Simulation summary

HISS gives CaSiGeO5 [C2/c] (remark: doubtful: it includes the strain energy of another functional's geometry) an energy of mixing from CaGe2O5 and CaSi2O5 in the C2/c structure of -40.35 meV/atom.
TASK predicts that MgCdSSe [Pmm2] has a calculated smallest direct gap of 3.292 eV.
PET-OMat-S+D3(BJ) (machine-learned potential) gives Cu2CdTiS2Se2 [Fmm2] (on the lattice of Cu2ZnTiS2Se2) a lowest optical phonon at the zone centre (negative if imaginary) of 22.35 cm⁻¹.
MGGAC gives Ba3Sr3S2Se4 [Cm] a hole mass (harmonic mean over directions) of 0.651 m_e.
PET-MAD-S 1.6 (machine-learned potential) predicts that Cs2HfCl6 [Fm-3m] has a volume of 31.8 Å³ per atom.
PET-MAD-S 1.6 (machine-learned potential) predicts that Zn2Hg2SeTe3 [P3m1] (-1.6% biaxial strain in the (10-10) plane) has a lowest optical phonon at the zone centre (negative if imaginary) of 20.02 cm⁻¹.
r2SCAN predicts that Ti3Ru [Immm] (+2% biaxial strain in the (001) plane, other dimensions held) has a lowest optical phonon at the zone centre (negative if imaginary) of 164.5 cm⁻¹.
PET-MAD-S 1.6 (machine-learned potential) predicts that Ti2V2C3N [Cmmm] has a shear modulus (Hill average) of 166.4 GPa, a Young's modulus (Hill average) of 402.5 GPa, a Poisson's ratio (Hill average) of 0.209, a longitudinal speed of sound in a polycrystal of 9.162 km/s, a transverse speed of sound in a polycrystal of 5.558 km/s and an elastic Debye temperature of 862.1 K. When Ti2V2C3N (alloy, Fm-3m) is measured, the Young's modulus is 450 GPa (sound velocity) and the Poisson's ratio is 0.2 (sound velocity).
r2SCAN predicts that LaFe2Ga2 [I4/mmm] has a volume of 18.7 Å³ per atom.
r2SCAN predicts that Ba2SrMn2O8 [R-3m] (-1.5% biaxial strain in the (0001) plane) has a largest spin moment on one atom of 1.536 μB, an energy relative to the unstrained cell of 2.956 meV/atom and a mean in-plane stress, positive in tension of -2.136 GPa.
PBEsol predicts that Nb2Ni [I4/mcm] (+1.6% biaxial strain in the (100) plane) has a density of states within about 0.2 eV of the Fermi level of 1.186 states/eV per atom, an energy relative to the unstrained cell of 6.365 meV/atom and a mean in-plane stress, positive in tension of 4.190 GPa.
PBEsol predicts that HfNbO4 [I-4m2] (at 12 GPa) has a volume of 12.3 Å³ per atom.
PBEsol+D3(BJ) predicts that Sn2TeSe6 [P-31m] has a calculated band gap of 0.00 eV.
PET-OMAD-S (machine-learned potential) predicts that AgCuAl2 [Pmmm] has a volume of 14.6 Å³ per atom.
r2SCAN gives Ti2Cu3 [C2/m] a formation energy of -0.05 eV per atom. When Ti2Cu3 (P4/nmm) is measured, the formation enthalpy is -46.8 kJ/mol (calorimetry).
PET-OMAD-S (machine-learned potential) predicts that SrLa2CSn [P4/mmm] has a highest zone-centre vibration of the computed cell of 401.9 cm⁻¹.
PET-OMat-S (machine-learned potential) predicts that ordered W0.5Mo0.5Pt [P4/mmm] has a shear modulus (Hill average) of 138.3 GPa, a Young's modulus (Hill average) of 354.4 GPa, an elastic constant C11 of 515.5 GPa, an elastic constant C12 of 92.23 GPa, an elastic constant C13 of 195.4 GPa and an elastic constant C33 of 435.2 GPa.
HSE06 gives antiperovskite La3InO a formation energy of -1.52 eV per atom.
r2SCAN predicts that SrRu2S4O2 [C2] (-2% biaxial strain in the (001) plane) has a longest distance from Sr to its first shell of neighbours of 2.486 Å and a strain normal to the (001) plane of 2.505 %.
PBEsol+SOC gives Zr2WN3 [Immm] a density of states within about 0.2 eV of the Fermi level of 0.386 states/eV per atom.
PBEsol predicts that Pb3CdSeTe3 [Amm2] (remark: without LO-TO splitting) has a highest zone-center phonon frequency of 138 cm⁻¹.
PET-OMAD-S (machine-learned potential) gives Li2ZrSe3 [C2/m] an elastic Debye temperature of 282.5 K.
PBEsol gives In5Ga2P3Bi4 [R3m] (remark: without LO-TO splitting) a highest zone-center phonon frequency of 303 cm⁻¹.
PBEsol predicts that Au3Tl2InO6 [C2/m] has a calculated band gap of 0.00 eV.
r2SCAN gives zinc titanium nitride [P3m1] a volume of 10.6 Å³ per atom.
LDA predicts that AgSeF6 [Fm-3m] (on the lattice of AgTeF6) has a density of states within about 0.2 eV of the Fermi level of 0.164 states/eV per atom.
CHGNet 0.3.0 (machine-learned potential) gives B2 rhodium aluminide [Pm-3m] (-3% biaxial strain in the (110) plane) a lowest optical phonon at the zone centre (negative if imaginary) of 183.8 cm⁻¹.
PET-MAD-S 1.6 (machine-learned potential) gives Na2ZrF6 [P-31m] an elastic constant C44 of 40.04 GPa, a Poisson's ratio (Hill average) of 0.287, a longitudinal speed of sound in a polycrystal of 4.870 km/s, a transverse speed of sound in a polycrystal of 2.662 km/s and an elastic Debye temperature of 368.8 K.
r2SCAN+D3(BJ)-ATM gives KCa2TaO5 [Immm] (remark: without LO-TO splitting) a highest zone-center phonon frequency of 750 cm⁻¹.
HSE06 predicts that Mg3SeO2 [Cmc2_1] has a hole mass (harmonic mean over directions) of 1.611 m_e.
MACE-MPA-0 (machine-learned potential) gives cobalt monoboride [Pnma] (-0.8% biaxial strain in the (001) plane) (remark: without LO-TO splitting) a highest zone-center phonon frequency of 680 cm⁻¹.
HSE06 predicts that AgZr2Al [P4/mmm] has a density of states within about 0.2 eV of the Fermi level of 0.593 states/eV per atom and a mean Fermi velocity of 4.642 10⁵ m/s.